Computed values

Task: estimate the HSE06+D3 result for TeS2 [C2, #5].
Answer: theoretical minimum direct energy gap 2.763 eV

Task: estimate the r2SCAN result for RbScSnBr6 [P312].
Answer: enthalpy of formation -1.73 eV/atom

Q: What does r2SCAN+D3(BJ)-ATM give for Ca3AlO4F [I4/mcm, #140]?
A: The volume is 12.0 Å3/atom.

Task: estimate the PBEsol result for Gd3MoO6 [R-3] (remark: doubtful).
Answer: volume 14.2 Å3/atom

Q: What does optB88-vdW give for Ni5Al3 [Cmmm, #65]?
A: The volume is 11.7 Å3/atom.

Q: What does PBEsol give for BaCaOSe [P63mc] (remark: without LO-TO splitting)?
A: The maximum zone-center phonon frequency (no LO-TO splitting) is 539 cm^-1.

Q: What does r2SCAN give for NbRhIr2 [P4/mmm, #123]?
A: The near-Fermi-level density of states (DOS, window half-width ≈ 0.2 eV) is 0.379 states/eV per atom and the average electron speed at the Fermi level is 6.478 10⁵ m/s.

In the lab, Zn0.6Mg0.4O (alloy, wurtzite, P63mc) shows an optical gap of 4.35 eV (film, 298 K, approximate, excitonic absorption edge, barrier layers, optical transmittance).
Task: estimate the TASK result for Mg2Zn3O5 [I4/mmm, #139] (+3% (001) biaxial strain).
Answer: theoretical band gap 3.06 eV

Q: What does PBEsol give for Ir2PtNiAl2 [P4mm, #99] (cell parameters taken from Co2PtNiAl2) (remark: without LO-TO splitting)?
A: The maximum zone-center phonon frequency (no LO-TO splitting) is 457 cm^-1.

Task: estimate the PBEsol result for Co5AlIn2 [I4/mmm].
Answer: Poisson's ratio (Hill) 0.332, longitudinal sound velocity vl (polycrystalline) 5.348 km/s, polycrystalline shear wave velocity 2.684 km/s and θD^el 382.3 K

Task: estimate the HSE06 result for NaMgAs [P4/nmm].
Answer: theoretical band gap 1.78 eV

Q: What does PET-OMAD-S+D3(BJ) (machine-learned potential) give for orthorhombic HgO (+2% (001) biaxial strain)?
A: The lowest ω_opt(Γ) (< 0 if imaginary) is 37.35 cm^-1.

Experimentally, Mn (I-43m) at ambient pressure has a volume of 12.21 Å³/atom (298 K, diffraction).
Q: What does r2SCAN-L give for Mn [R-3m, #166] (at 5 GPa)?
A: The volume is 10.4 Å3/atom.

Q: What does r2SCAN give for Ga3NAs2 [P3m1, #156] (+2.4% (10-10) biaxial strain)?
A: The lowest ω_opt(Γ) (< 0 if imaginary) is 60.54 cm^-1.

Experiment gives unstrained ZnTiO3 (R-3) a band gap of 3.1 eV.
Task: estimate the mTASK result for LiNbO3-type ZnTiO3 [R3c, #161] (-1.5% strain applied along the [0001] axis).
Answer: theoretical minimum direct energy gap 3.954 eV

Task: estimate the PBEsol result for BeS2 [Pa-3, #205].
Answer: theoretical minimum direct energy gap 1.320 eV